ZnAl2SnO6 (space group P-3m1), +2.4% biaxial strain in the (0001) plane
functional: r2SCAN+D3(BJ)
atomic volume: 11.1 Å³ per atom

A15 Cr3Pt (space group Pm-3n)
functional: r2SCAN+SOC
atomic volume: 12.4 Å³ per atom
measured: volume 13.03 Å³/atom (diffraction)

Ba2ScO3 (space group Immm), -0.75% uniaxial strain along [001]
functional: rev-vdW-DF2
atomic volume: 18.8 Å³ per atom

CGe2Si5 (space group Pmm2)
functional: GFN1-xTB (tight binding)
atomic volume: 19.2 Å³ per atom

HgGa4P4Te (space group R3m), -3.6% biaxial strain in the (0001) plane
functional: r2SCAN
atomic volume: 21.5 Å³ per atom

Al2PSbO8 (space group Cmmm)
functional: r2SCAN+D3(BJ)
atomic volume: 9.0 Å³ per atom

La3In2 (space group Immm)
functional: SG4
atomic volume: 30.5 Å³ per atom

Ba2Sb (space group Fm-3m)
functional: HSEsol
atomic volume: 44.8 Å³ per atom

Sr2ScRuO6 (space group Fm-3m)
functional: rSCAN
remark: not the ground state
atomic volume: 12.7 Å³ per atom

MgHgSn2As4 (space group I-4)
functional: HSE06
atomic volume: 28.0 Å³ per atom

Li2MgCdBiSb (space group Pmm2)
functional: LDA
atomic volume: 24.3 Å³ per atom

TiIr4 (space group I4/m)
functional: r2SCAN
atomic volume: 14.4 Å³ per atom